formula	space group	case	expt.	theory	remark	result
GeSc2Se2Te2	C2	C2 ordering	-	PET-OMAD-S (machine-learned potential)	-	volume per atom 25.5 Å^3/atom
NaLaTi2O6	P4/mmm	-	-	revPBE	doubtful: it includes the strain energy of another functional's geometry	ΔHf -2.85 eV atom⁻¹
MnVNP	Cc	ε_biax = +1.6% in the (001) plane	-	DFT (PBEsol)	-	longest V bond length in the first coordination shell 2.094 angstrom; ε⊥ (normal to the (001) plane) -1.617 %
CsGeI3	R3m	-	volume = 42.79 Å³/atom (293 K, diffraction)	PBE+D3	-	volume per atom 43.4 Å^3/atom
Ti2Pt2GeSi	R3m	-	-	MACE-MPA-0 (machine-learned potential)	-	lowest zone-center optical phonon frequency (negative if imaginary) 81.11 cm-1
scheelite-type HfGeO4	-	[100] axis strained uniaxially by -0.5%	-	RPBE	doubtful	hole eff. mass (directional harmonic avg.) 1.477 mₑ
TaAl	C2/m	-	-	LAK	-	density of states within about 0.2 eV of the Fermi energy 0.455 states/eV per atom
Cs2AuInCl6	Pmn2_1	pressurized to 4 GPa	-	DFT (PBE)	-	unit cell dimension a 4.000 angstrom; b-axis lattice constant 8.972 angstrom; c 15.10 angstrom; ρ 4.844 g/cm3; nearest-neighbor distance averaged over all atoms 2.636 angstrom
cubic perovskite SrNbO3	Pm-3m	[110] axis strained uniaxially by -1.5%	-	DFT (PBEsol)	-	density of states within about 0.2 eV of the Fermi energy 0.246 states/eV per atom
KLaTi2O6	Pmm2	-	-	SevenNet-l3i5 (machine-learned potential)	-	ΔHf -3.06 eV atom⁻¹
4H-SiC	P6_3mc	relaxed from P63mc polymorph 1	SiC (3C, F-43m): smallest direct gap = 6.0 eV (298 K)	mBJ	-	calculated minimum direct energy gap 4.347 eV
CaAg2GeO4	I-42m	[100] axis strained uniaxially by +0.8%	-	DFT-LDA	-	E_strain 0.096 meV atom⁻¹; axial stress under uniaxial loading (tensile positive) 0.280 GPa
YBiAl2O6	R32	in the LaBiAl2O6 lattice	-	DFT (PBEsol)	-	calculated minimum direct energy gap 2.444 eV
Y2Sc2AlIn3N8	P2	[001] axis strained uniaxially by -1.5%	-	DFT (PBE)	-	E_strain 2.514 meV atom⁻¹; axial stress under uniaxial loading (tensile positive) -4.277 GPa
SrCaAl2O6	P4/mmm	[001] axis strained uniaxially by +0.75%	-	DFT (PBE)	-	volume per atom 11.0 Å^3/atom
Ge5Si11	Pm	+0.5% biaxial strain in the (001) plane	-	DFT (PBE)	-	volume per atom 21.6 Å^3/atom